How well do first-principles methods describe lindgrenite (Cu3Mo2O8(OH)2)?

Volume: calculated: r2SCAN+U 12.33 Å³/atom; r2SCAN meta-GGA 12.27 Å³/atom | lab: 12.34 Å³/atom (diffraction)
Density: calculated: r2SCAN+U 4.31 g/cm³; r2SCAN meta-GGA 4.33 g/cm³ | lab: 4.26 g/cm³ (lindgrenite, single crystal, measured specific gravity); 4.29 g/cm³ (lindgrenite, calculated from measured unit cell, X-ray cell); 4.31 g/cm³ (lindgrenite, single crystal, calculated from unit cell, X-ray)